BiO3Sr (space group R3) by r2SCAN+D3(BJ)-ATM => volume 16.0 Å³ per atom [measured: BiO3Sr (P21/c): volume 15.38 Å³/atom (diffraction)]
InLuSe2 (space group R3m), biaxially strained by -1% in the (0001) plane by HISS => volume 27.4 Å³ per atom
AgPd4Y (space group F-43m) by optB86b-vdW => volume 17.4 Å³ per atom
C2GaTa3 (space group P63/mmc) by PBEsol => volume 12.9 Å³ per atom
beta-W by HISS => volume 15.9 Å³ per atom [measured: volume 16.42 Å³/atom (diffraction)]
cubic Ba2CaO6W by PET-OMat-S (machine-learned potential) => volume 15.5 Å³ per atom [measured: Ba2CaO6W (I4/m): volume 14.76 Å³/atom (diffraction)]
4H-Ag (space group P63/mmc), -2.4% uniaxial strain parallel to [11-20] by HISS => volume 17.6 Å³ per atom [measured: unstrained Ag (P63/mmc): volume 18.04 Å³/atom (diffraction)]
r-BN (space group R3m), at 1.5 GPa by rev-vdW-DF2 => volume 8.6 Å³ per atom [measured: BN (F-43m) at ambient pressure: volume 5.91 Å³/atom (diffraction)]
NbPd4Ti (space group Pmmm) by PET-OMAD-S (machine-learned potential) => volume 15.0 Å³ per atom
BaGeLi2O4 (space group I-42m) by r2SCAN => volume 13.0 Å³ per atom
PbS2 (space group I4/mcm) by N12 => volume 23.2 Å³ per atom
O4PtS (space group I-4) by r2SCAN => volume 12.2 Å³ per atom
ordered K1.5Na0.5S (space group P-4m2) by r2SCAN => volume 31.3 Å³ per atom
ordered K0.5Na0.5CuTe (space group C2/m) by PBEsol => volume 25.5 Å³ per atom
Au4Ta (space group I4/mmm) by r2SCAN => volume 17.5 Å³ per atom
In5PdSc (space group P4/mmm) by PBEsol => volume 21.8 Å³ per atom